Calculated properties

DFT (PBEsol) gives SmPtGe (I41md) a volume of 21.1 Å³ per atom.
r2SCAN+rVV10 predicts that Hf5Sn7O24 (Pmmm) has a volume of 12.2 Å³ per atom.
r2SCAN meta-GGA predicts that HfCuSi (Pnma) has a bulk modulus of 165 GPa.
r2SCAN meta-GGA predicts that Sm2NiSiI (P-6m2) has a density of 6.99 g/cm³, an energy above competing phases of -58 meV/atom and a states at Fermi level of 0.84 per eV per atom.
r2SCAN meta-GGA predicts that MnRh2Ga2Al2 (R-3m) has a density of 7.28 g/cm³, an energy above competing phases of 49 meV/atom, a cohesive energy of 4.55 eV/atom and a states at Fermi level of 0.27 per eV per atom.
r2SCAN+rVV10 gives Mg8Ga11Sn8As27 (I-4m2) a formation energy of -0.37 eV per atom.
r2SCAN+rVV10 predicts that InN (Pm-3n) has a magnetic moment of 0.00 μB per atom.
r2SCAN+rVV10 gives RaThO3 (Pm-3m) a density of 8.73 g/cm³, an energy above competing phases of 48 meV/atom and a cohesive energy of 6.88 eV/atom.
r2SCAN meta-GGA predicts that the (30-1) surface plane of Pd5Pb3 (P2/c) has a surface energy of 0.82 J/m².
r2SCAN+rVV10 predicts that Pb17BiTi6O36 (Cm) has an energy above competing phases of 118 meV/atom.
r2SCAN meta-GGA gives BaMg2Ga2N4 (P4/m) a volume of 13.4 Å³ per atom.
QSGW with the vertex predicts that chalcopyrite ZnGeP2 (I-42d) has a band gap by QSGW with the vertex of 2.08 eV and a least direct gap by QSGW with the vertex of 2.18 eV. Experimentally, ZnGeP2 (I-42d) has a band gap of 2.2 eV (chalcopyrite, 298 K) and a smallest direct gap of 2.34 eV (300 K, reflectance spectra).
r2SCAN meta-GGA predicts that Li2Gd4Bi8O19 (C2) has a volume of 17.3 Å³ per atom.
r2SCAN+rVV10 gives Cs3GeTe3 (C2/c) a volume of 43.5 Å³ per atom. Experiment gives it a volume of 43.44 Å³/atom (diffraction).
r2SCAN+U predicts that CaBi2O4 (C2/m) has a density of 7.06 g/cm³ and an energy above competing phases of 29 meV/atom.
r2SCAN+U predicts that CsLiNi12Sb2O18 (P-1) has a shear modulus of 39 GPa and a Young's modulus of 103 GPa.
r2SCAN meta-GGA predicts that Mg5Ti2Nb2C3O6 (P-3m1) has a formation energy of -2.21 eV per atom.
r2SCAN meta-GGA gives YGe3 (P63/mcm) a density of 5.55 g/cm³, an energy above competing phases of 155 meV/atom, a cohesive energy of 4.30 eV/atom and a states at Fermi level of 0.25 per eV per atom.
r2SCAN meta-GGA gives WMo2Ni3Pd3 (Pmmn) a bulk modulus of 252 GPa.
r2SCANh predicts that Be15In2Ge15N32 (P1) has an energy above competing phases of 45 meV/atom.
HSE06+D3 predicts that orthorhombic Sb2Se3 (Pnma) has a theoretical least direct gap of 0.99 eV, a theoretical band gap with spin-orbit coupling of 0.89 eV, a density of 5.88 g/cm³ and an energy above competing phases of 25 meV/atom. Experimentally, it has a smallest direct gap of 1.22 eV, a band gap of 1.2 eV (300 K) and a density of 5.81 g/cm³ (300 K).
r2SCAN meta-GGA predicts that the (0001) surface plane of Rb2BaSc9Hf6N18 (P-31m) has a surface energy of 0.24 J/m².
r2SCAN meta-GGA predicts that the (110) surface plane of Cs2SrF4 (Pbam) has an ionization energy of 5.82 eV.
HSE06 hybrid DFT predicts that AgAlTe2 (I-42d) has a theoretical band gap of 2.12 eV. When it is measured, the band gap is 2.27 eV (300 K, room-temperature measurement quoted from Tell et al.).